Simulation summary

We ran PBEsol on Zr2Ru6B in Fm-3m and found that its computed band gap is 0.00 eV.

When PdPtBe4 in F-43m is calculated with r2SCAN, the formation energy is -0.46 eV per atom.

When the (0001) PbCd2TiO6 surface in R3 is calculated with r2SCAN, the surface energy is 0.79 J/m².

We ran HSE06 on Ca4(O2)F6 in C2/m and found that its computed band gap is 5.92 eV.

We ran r2SCAN on FeIr in P4/mmm and found that its largest atomic moment is 3.22 μB, its magnetisation is 0.00 T, its size of the spin polarisation at Fermi level is 0.00 % and its lead of parallel spins over the best other order is -120 meV per magnetic atom.

When Li2Nb3N4 in R-3m is calculated with r2SCAN, the volume is 9.9 Å³ per atom.

When Na2TlW2Mo2O12 in P-4m2 is calculated with r2SCAN, from the optical spectrum, the plasma energy of the free electrons is 4.76 eV.

When the (0 0 1) Tl3BiF6 surface in P21/c is calculated with r2SCAN, the surface energy is 0.11 J/m².

We ran rev-vdW-DF2 on SbTe5 in R-3m and found that its magnetic moment is 0.00 μB per atom.

When the (1 1 1) Cu2Ta4O11 surface in C2 is calculated with r2SCAN+U (remark: perhaps lowered by a distortion), the surface energy is 1.14 J/m².

We ran r2SCAN on Al2GeO5 in Pnma and found that its shear modulus is 83 GPa and its Young's modulus is 213 GPa.

When the (1 0 0) Ir2Si surface in Fm-3m is calculated with r2SCAN, the surface energy is 2.29 J/m².

When SnS in Pnma is calculated with HSEsol, the computed band gap is 1.05 eV. In experiments on it, the band gap is 1.06 eV (single crystal, 300 K, indirect, XPS and IPES).

We ran r2SCAN+rVV10 on the (1 0 0) alpha-tin monoselenide surface in Pnma and found that its surface energy is 0.30 J/m².

When Nb2N in P-3m1 is calculated with r2SCAN, the bulk modulus is 245 GPa.

When GaSbI in Pnna is calculated with HSE06+D3, the magnetic moment is 0.00 μB per atom.

When HgBeTe2 in I-42d is calculated with r2SCAN, the formation energy is -0.31 eV per atom.

When Co2Cu in Immm is calculated with r2SCAN, the density is 9.16 g/cm³, the energy above competing phases is 119 meV/atom, the cohesive energy is 4.31 eV/atom and the states at Fermi level is 0.61 per eV per atom.

When Ba2SrLaZr2Ti2N8 in P4mm is calculated with r2SCAN+rVV10, the density is 5.74 g/cm³, the cohesive energy is 6.02 eV/atom and the states at Fermi level is 0.282 per eV per atom.

We ran r2SCAN on magnesium diboride in I41/amd and found that its density is 2.72 g/cm³, its energy above competing phases is 147 meV/atom, its cohesive energy is 4.73 eV/atom and its states at Fermi level is 0.17 per eV per atom. Experiment gives MgB2 (P6/mmm) a cohesive energy of 323.3 kcal/mol (derived from the formation enthalpy). Experiment gives MgB2 (hexagonal, P6/mmm) a density of 2.57 g/cm³ (298 K).

When titanium dioxide in Pbcn is calculated with HSE06 (remark: without LO-TO splitting), the highest zone-center phonon is 839 cm⁻¹. In experiments on TiO2 (rutile, P42/mnm), the highest zone-centre phonon is 826 cm⁻¹ (B2g, highest Raman-active mode).

We ran BEEF-vdW on La2BiAl3O9 in P-3c1 and found that its formation energy is -2.91 eV per atom.

When Zn(NO2)F3 in P63/m is calculated with HSE06, the computed band gap is 4.84 eV.

When macedonite (PTO) is calculated with r2SCAN, the static dielectric constant is 40.1. When PbTiO3 (P4mm) is measured, the static permittivity is 190 (298 K).

We ran r2SCAN on the (2 1 1) half-Heusler LiAuSb surface and found that its surface energy is 0.25 J/m².

We ran derived from HSE06 and from r2SCAN's bands fitted to HSE06's (with spin-orbit coupling) on cesium antimony bromide in P-3m1 (temperature: 300, bands: hse06, carriers: holes, doping: 19) and found that its computed band gap with spin-orbit coupling is 2.24 eV. Experimentally, Cs3Sb2Br9 (P-3m1) has an optical gap of 2.52 eV (powder, absorption edge).

We ran Boltzmann equation in PET-MAD, on a structure that the potential relaxed and DFT didn't on Zn2NI in Pbca (temperature: 300) and found that its mean lattice thermal conductivity at 300 K by the Boltzmann equation in a learned potential is 1.29 W/(m K), its lattice thermal conductivity in its best direction at 300 K by the Boltzmann equation in a learned potential is 1.47 W/(m K), its lattice thermal conductivity in its worst direction at 300 K by the Boltzmann equation in a learned potential is 1.18 W/(m K), its ratio of the best direction's lattice thermal conductivity to the worst's at 300 K by the Boltzmann equation in a learned potential is 1.24, its mean lattice thermal conductivity with one isotope of each element at 300 K by the Boltzmann equation in a learned potential is 1.39 W/(m K) and its mean width of the phonons, as a share of their frequency, at 300 K by the Boltzmann equation in a learned potential is 7.22 %.

We ran r2SCAN+U on CuPd4O5 in Ama2 (temperature: 300) (remark: without scattering by electrons or spins) and found that its lattice thermal conductivity in its best direction at 300 K by the Boltzmann equation in r2SCAN+U is 52.19 W/(m K), its mean lattice thermal conductivity with one isotope of each element at 300 K by the Boltzmann equation in r2SCAN+U is 51.41 W/(m K), its lattice thermal conductivity along a at 300 K by the Boltzmann equation in r2SCAN+U is 52.19 W/(m K), its lattice thermal conductivity along b at 300 K by the Boltzmann equation in r2SCAN+U is 40.25 W/(m K) and its lattice thermal conductivity along c at 300 K by the Boltzmann equation in r2SCAN+U is 49.74 W/(m K).

We ran r2SCAN on Hf4TiSn3O16 in Immm and found that its bulk modulus is 220 GPa.

We ran r2SCAN on SrIr2O6 in C2/m and found that its volume is 14.1 Å³ per atom.

We ran PBEsol on the (1 0 1) Ag3In8Ga surface in P422 and found that its surface energy is 0.62 J/m².

We ran r2SCAN on Al2PS in P4/mmm and found that its shear modulus is 60 GPa and its Young's modulus is 151 GPa.